Computed values

Formula; Symmetry; System; Functional; Remark; Result; experiment
trigonal SnGeSi; P3m1, trigonal; +1% equibiaxial strain in (0001); SevenNet-l3i5 (machine-learned potential); -; "energy relative to the unstrained structure 1.652 meV/atom; mean biaxial stress (tension positive) 1.002 GPa"; -
CsLiCdO2; C2/m; -; WC; doubtful: it includes the strain energy of another functional's geometry; formation energy -1.45 eV atom⁻¹; -
tetragonal Zn2BaSb; P4mm, tetragonal; -; AM05; -; volume 28.1 Å³ per atom; -
trigonal Cu3YSb2; P-3m1, trigonal; -; PBEsol+SOC; -; calculated energy band gap 0.00 eV; -
tetragonal RbCsGeBr4; I4mm, tetragonal; -; r²SCAN; doubtful: two programs disagree under PBEsol; "orientationally averaged electronic relative permittivity εr,∞ 4.583; n_avg (long-wavelength limit, mean over directions) 2.141"; -
K2HfRuO6; Fm-3m; -; GGA-PBEsol; doubtful; formation energy -2.00 eV atom⁻¹; -
cubic Cu7Au; Fm-3m, cubic; -; PET-OMat-S (machine-learned potential); -; B0 142 GPa; -
L21 AlRu2Ta; -; -; HSE12s; doubtful; calculated energy band gap 0.46 eV; -
rhombohedral ZrBi2BaO6; R-3, rhombohedral; pressure: 4.5 GPa; M11-L; -; calculated min. direct gap 3.039 eV; -
monoclinic BiInS2; C2/m, monoclinic; pressure: 2 GPa; GGA-PBEsol; -; "largest S–ligand distance in the first coordination shell 2.738 Å; relative volume variation -3.478 %"; -
α-silver gallium oxide; R-3m, rhombohedral; sheared by +1.5% between the [11-20] and [0001] axes; HSE; -; calculated energy band gap 2.02 eV; unstrained AgGaO2 (α, delafossite, R-3m): band gap 2.38 eV
tetragonal MoCs2F5; P4/mmm, tetragonal; (001) biaxial strain, ε∥ = +1.5%, ε⊥ = 0; r2SCANh; not the ground state; net spin moment 0.38 μB/atom; -
SrLaAg2P2; P-3m1; -; r²SCAN; -; lowest zone-centre optic mode frequency (negative when imaginary) 85.16 cm^-1; -
orthorhombic PbHf2SiO8; Cmm2, orthorhombic; -; GGA-PBEsol; -; lowest zone-centre optic mode frequency (negative when imaginary) 65.41 cm^-1; -
orthorhombic Sn2CuAu2Co; Immm, orthorhombic; uniaxial ε_[100] = +1.5%, ε⊥ = 0; PBEsol+DMFT; not the ground state; "max. long-lived d moment (PM state) 0.662 μB; max. d-shell μ_inst 1.506 μB; mass enhancement m*/m 1.741"; -
trigonal Al4In2P5As; P3m1, trigonal; -; mTASK; -; electron effective mass 0.33 mₑ; -
orthorhombic NbTaV2C4; Pmm2, orthorhombic; -; MACE-MPA-0 (machine-learned potential); -; lowest zone-centre optic mode frequency (negative when imaginary) 117.5 cm^-1; -
Ni3Si; Pm-3m; +4.5% shear strain between [110] and [001]; WC; -; lowest zone-centre optic mode frequency (negative when imaginary) 206.8 cm^-1; -
AlMo2C MAX phase; -; -; r²SCAN; -; "D_calc 7.264 g/cm³; mean nearest-neighbour (NN) spacing 2.279 Å; a-axis lattice constant 3.006 Å; c 13.48 Å; avg. NN distance at the Mo site (3 neighbors) 2.114 Å"; -
orthorhombic Zr3Sc; Pmm2, orthorhombic; -; rMS-RPBEl; doubtful: the average over energy may be far from the value at the Fermi level itself, and can even change the other way; "density of states within about 0.2 eV of the Fermi energy 0.899 states/eV per atom; average Fermi velocity 2.537 10⁵ m/s"; -
A15 IrV3; Pm-3n, cubic; -; DFT-LDA; -; volume 13.0 Å³ per atom; volume 13.70 Å³/atom (diffraction)
hexagonal TiScN; P-6m2, hexagonal; -; r2SCAN-L; doubtful: the average over energy may be far from the value at the Fermi level itself, and can even change the other way; density of states within about 0.2 eV of the Fermi energy 0.469 states/eV per atom; -
rhombohedral Hg2Cd3S4Se; R3m, rhombohedral; -; MACE-MPA-0 (machine-learned potential); -; B0 47 GPa; -
trigonal Be6S5O; P31m, trigonal; -; vdW-DF3-opt2; -; electron effective mass 0.51 mₑ; -